Calculated properties

r2SCAN meta-GGA run on Ti8C5 (space group R-3m) finished: average on-site IFC (Ti) = 245 N/m, average on-site IFC (C) = 250 N/m
r2SCAN+rVV10 run on Pt2GeO6 (space group C2/m), 300 K finished: median vg (heat carriers, highest-κ direction) = 3.2 km s⁻¹, median lifetime of phonons carrying heat along the best-conducting direction = 28 ps
r2SCAN meta-GGA run on BaYCuTe3 (space group Cmcm) finished: average static dielectric constant = 15.4, average polar optical phonon energy ħω_po = 18 meV, average phonon energy ⟨ħω⟩ = 13 meV
r2SCAN+rVV10 and HSE06 run on KGdGeS4 (space group P21) (remark: signs depend on the cell's orientation) finished: piezoelectric modulus d34 = -5.7 pC/N, piezoelectric modulus d36 = 1.8 pC/N
r2SCAN meta-GGA run on ErSF (space group P4/nmm) finished: electronic contribution to the dielectric constant = 5.35, ionic part of the relative permittivity = 10.1, refractive index n = 2.31, birefringence = 0.291, optical reflectivity at photon energies below Eg = 0.157, αel = 6.61 Å³ per formula unit
r2SCAN meta-GGA run on columbite-type MgV2O6 (remark: without LO-TO splitting) finished: highest Γ-point phonon frequency = 957 cm^-1 [lab value: MgV2O6 (C2/m): highest zone-centre phonon 925 cm⁻¹ (powder, Raman)]
GGA-PBEsol run on Mn2FeGe3 (space group Cmmm) finished: Drude plasma energy ħω_p in the majority-spin channel = 3.6 eV, N(EF) for majority spin = 0.16 per eV per atom, λ (majority spin) = 0.19, majority-spin transport electron-phonon coupling constant = 0.18, ħω_p (minority spin) = 2.2 eV, minority-spin density of states at the Fermi level = 0.30 per eV per atom
r2SCAN+U and HSE06 run on Cu2AlCrO4 (space group P-3m1) finished: frequency of the strongest IR mode = 522 cm^-1, intensity of the strongest IR band = 1927 km/mol, IR intensity summed over all modes = 4897 km/mol, highest polar LO phonon frequency = 866 cm^-1